First-principles data

| formula | space group | case | theory | calculated band gap Eg [eV] | observed |
|---|---|---|---|---|---|
| Cs5V2Se6 (cesium vanadium selenide) | P1 | - | HSE06 | 1.2 | - |
| Mg3Si(BO3)2(CO3)2 | R-3 | - | r²SCAN+rVV10 | 5.5 | - |
| Ba4Zr3TiO12 | P4/mmm | - | DD-r²SCANH with spin-orbit coupling | 4.0 | - |
| CaHg3BrF | P4/nmm | - | r²SCAN | 0.0 | - |
| CaScRuH6 | F-43m | - | r²SCAN | 0.0 | - |
| PtAs2 | Pa-3 | - | HSE06 | 0.6 | band gap = 0.5 eV |
| CsGa5Sb6 (cesium gallium antimonide) | Pnn2 | - | HSE06 | 1.2 | - |
| Cs2Te3 | Cmc21 | - | HSE06 | 1.2 | - |
| BeMoO4 (beryllium molybdenum oxide) | I-4 | - | DD-r²SCANH with spin-orbit coupling | 7.9 | - |
| Ge15Si3Se28S8 | P222 | - | HSEsol | 1.9 | - |
| BiMnO(PO4) | P-1 | - | r²SCAN+U | 3.2 | - |
| BeTe (beryllium telluride) | Pnnm | - | r²SCAN+rVV10 | 2.2 | BeTe (zinc blende, F-43m): band gap = 2.8 eV (300 K, indirect, optical reflection) |
| K6Ni3Si46 (potassium nickel silicide) | Pm-3 | spin-paired calculation | HSE06 | 0.0 | - |
| Sb2S3 | Pnma | - | HSE06+D3 | 1.7 | band gap = 1.72 eV (stibnite) |
| Sr3LaBi3 | R3c | - | HSE06 | 0.7 | - |
| BaAu2SiSe4 | I222 | - | r²SCAN | 1.1 | - |
| Pb4Sn2TaAsO13 | Pc | - | HSE06 | 2.4 | - |
| hexagonal Mn2P | - | - | r²SCAN | 0.0 | band gap = 0 eV (a metal, no gap) |
| CuNi6O12 | P-1 | - | r²SCAN | 0.4 | - |
| Li2PbSnBi4Sb2 | R3m | - | r²SCAN+rVV10 | 0.0 | - |
| Ge3Si | P3m1 | - | HSE06 | 0.6 | - |
| BiCl3 (bismuth chloride) | R-3c | - | HSE06 | 3.0 | - |
| Ba2VWO6 (barium vanadium tungsten oxide) | Fm-3m | - | r²SCAN+U | 0.8 | - |
| Ba3MgTe2S3 | P63/m | - | HSE06 | 0.7 | - |
| AgZnAuSiTe4 | I-4 | - | HSE06+D3 | 1.2 | - |
| Co2Al4O9 (cobalt aluminum oxide) | P-3c1 | start: HSE06 | GW (G0W0 from HSE06) | 4.5 | - |
| K2Hf3O6(O2) | P21/m | - | r²SCAN0 | 6.5 | - |
| AgScSe2 (silver scandium selenide) | I41/amd | - | r²SCAN | 0.4 | - |
| GaSnNbO6 | P-421m | - | HSE06 | 3.9 | - |
| Sr2Mg2O(BO3)2 | R-3m | - | HSE06 | 3.8 | - |
| 2H-MoS2 | - | - | rev-vdW-DF2 | 0.9 | - |
| Ge3SiTe6 | R-3 | - | HSE06 | 1.8 | - |